Simulation summary

| compound | symmetry | observed | theory | volume [Å³ per atom] |
|---|---|---|---|---|
| InGaAl2Te6 | P2_1, No. 4 | - | HSE06 | 37.8 |
| W3CoB3 | Cmcm | volume = 10.24 Å³/atom (diffraction) | r2SCAN | 10.2 |
| TaW$_{2}$Co$_{2}$NiB$_{3}$ | No. 14 | - | r2SCAN | 10.3 |
| TlBiMoO$_{5}$ | No. 12 | - | r2SCAN | 17.8 |
| Bi$_{2}$Se$_{2}$S | No. 166 | - | r2SCAN+D4 | 28.3 |
| Ba$_{2}$Pt$_{2}$ZnIn | No. 115 | - | r2SCAN | 26.6 |
| Sc$_{2}$Ta$_{2}$AlC$_{2}$Cl | No. 194 | - | r2SCAN | 14.7 |
| TiIr$_{4}$Zn$_{3}$ | No. 229 | - | r2SCAN | 13.8 |
| W2TeSe2S | P3m1 | - | r2SCAN+rVV10 | 21.1 |
| Mn$_{3}$Si | No. 139 | Mn3Si (Fm-3m): volume = 11.71 Å³/atom (diffraction) | r2SCANh | 13.9 |
| As$_{2}$S$_{9}$ | No. 167 | - | r2SCAN+rVV10 | 28.8 |
| Tl2S | Fd-3m | Tl2S (R3): volume = 28.71 Å³/atom (diffraction) | r2SCAN+rVV10 | 30.1 |
| CoGaSn | No. 166 | - | r2SCAN | 17.0 |
| LuBiO$_{4}$ | No. 141 | - | HSE06+D3 | 14.6 |
| RbCu$_{2}$NbSe$_{2}$S$_{2}$ | No. 40 | - | HSE06 | 26.4 |
| Cu$_{6}$Zn$_{7}$Al$_{4}$Se$_{16}$ | No. 217 | - | r2SCAN | 21.6 |